Q: What does DFT-PBE give for the (11-20) In4AlP3As2 surface in R3m (6.2 Å thick film)?
A: The electron affinity (EA) is 4.52 eV.

Task: estimate the DFT-r2SCAN result for a sheet of Ga2TeS (remark: doubtful).
Answer: electron affinity (EA) 4.28 eV

Q: What does DFT-PBE give for the (11-20) hexagonal diamond silicon surface (hydrogen-terminated film, 7.7 Å thick)?
A: The electron affinity (EA) is 3.23 eV.

Q: What does DFT-r2SCAN give for the (0 1 0) surface plane of In2AlP3 (indium aluminum phosphide) in Cc (7.0 Å thick film)?
A: The electron affinity (EA) is 3.71 eV.

Q: What does DFT-r2SCAN give for the (11-20) In5PAs4 surface in R3m (8.6 Å thick film)?
A: The electron affinity (EA) is 3.96 eV.

Task: estimate the PBE+D3(BJ) result for the (0001) α-quartz germania surface (5.7 Å thick film).
Answer: electron affinity (EA) 6.29 eV

Task: estimate the PBE0@PBE result for the (0 1 0) tin monosulfide surface in Pnma (4.0 Å thick film).
Answer: electron affinity (EA) 3.40 eV
Measurements on SnS (Pnma) find an electron affinity of 3.65 eV (single crystal, 300 K, XPS and IPES).

Task: estimate the HSE06@PBE result for a (110)-cut slab of sodium iodide (~11 Å thick, outermost Na replaced by Li).
Answer: electron affinity (EA) 2.45 eV

Task: estimate the HSE06@PBE result for a 2D form of monoclinic indium monoselenide (N = 3 layers).
Answer: electron affinity (EA) 3.87 eV
Measurements on InSe (layered, R3m) find an electron affinity of 4.45 eV (few layers).

Task: estimate the DFT (LDA) result for the (11-20) aluminum nitride surface (9.3 Å thick film).
Answer: electron affinity (EA) 2.79 eV
Experimentally, AlN (P63mc) has an electron affinity of 1.9 eV.

Q: What does DFT-PBE give for a 2D form of Si2GeP3?
A: The electron affinity (EA) is 4.00 eV.

Task: estimate the PBE+D3(BJ) result for a sheet of In2Ga2Te2SeS.
Answer: electron affinity (EA) 4.32 eV

Q: What does r²SCAN+SOC give for the (1 0 0) surface plane of lautite (CuAsS) (16.9 Å thick film)?
A: The electron affinity (EA) is 4.21 eV.

Q: What does DFT-PBE give for the (100) surface of Ga3Al2As5 in Imm2 (4.1 Å film)?
A: The electron affinity (EA) is 3.63 eV.

Q: What does DFT-PBEsol give for a 2D form of TiPt2S2Se4 (remark: doubtful)?
A: The electron affinity (EA) is 4.93 eV.

Q: What does DFT-r2SCAN give for a (001) film of AgCl (about 11 Å thick, with Li for the outermost Ag)?
A: The electron affinity (EA) is 3.09 eV.

Q: What does DFT-PBEsol give for the (1 0 0) SnSi2Ge3 surface in I-4m2 (hydrogen-terminated film, 6.1 Å thick)?
A: The electron affinity (EA) is 3.47 eV.

Task: estimate the DFT-PBEsol result for the (0 1 0) PdSeS surface in Pca21 (11.4 Å thick film).
Answer: electron affinity (EA) 4.42 eV

Task: estimate the DFT-PBEsol result for the (1 0 0) surface plane of In4GaSb5 (indium gallium antimonide) in Imm2 (9.1 Å thick film).
Answer: electron affinity (EA) 3.90 eV

Q: What does DFT-r2SCAN give for a 2D form of titanium disulfide in P-3m1 (number of layers: 1)?
A: The electron affinity (EA) is 5.78 eV.

Q: What does PW91 give for the (1 1 0) hafnium titanate surface in I41md (4.7 Å thick film)?
A: The electron affinity (EA) is 4.13 eV.

Task: estimate the DFT-PBE result for the (0 1 0) In4AlP3Sb2 surface in R3m (4.3 Å thick film).
Answer: electron affinity (EA) 3.42 eV

Q: What does DFT (LDA) give for the (0 0 1) β-GaAlO3 surface (5.5 Å thick film)?
A: The electron affinity (EA) is 5.20 eV.

Task: estimate the rev-vdW-DF2 result for a 2D form of α-germanium monosulfide (number of layers: 1).
Answer: electron affinity (EA) 3.52 eV
Measurements on GeS (Pnma) find an electron affinity of 4.11 eV (photoemission ionisation energy minus band gap).

Task: estimate the vdW-DF-cx result for the (11-20) surface of Al3PAs2 in P3m1 (4.0 Å film).
Answer: electron affinity (EA) 3.59 eV

Q: What does AM05 give for the (10-10) 2H-SiGe surface (hydrogen-terminated film, 16.9 Å thick)?
A: The electron affinity (EA) is 3.44 eV.

Task: estimate the revTPSS result for a substitutional Sb atom in a sheet of phosphorus (Sb doping level: 5.56%) (remark: doubtful).
Answer: electron affinity (EA) 4.45 eV

Q: What does HSE03 give for a 2D form of Bi2Sb2Se3Te3 (remark: doubtful)?
A: The electron affinity (EA) is 4.71 eV.

Q: What does PW91 give for a 2D form of Hf4ZrS10 (hafnium zirconium sulfide)?
A: The electron affinity (EA) is 5.22 eV.

Q: What does vdW-DF-C09 give for the (11-20) surface of ScAlN2 in P3m1 (10.0 Å film)?
A: The electron affinity (EA) is 1.90 eV.

Task: estimate the DFT-PBEsol result for the (010) surface of In2AlAs2Sb in Imm2 (4.3 Å film).
Answer: electron affinity (EA) 3.79 eV

Q: What does HSE06@PBE give for the (110) surface of zinc-blende CdS in F-43m (12.6 Å film)?
A: The electron affinity (EA) is 4.37 eV.
Experiment gives CdS (P63mc) an electron affinity of 4.8 eV (single crystal, photoemission).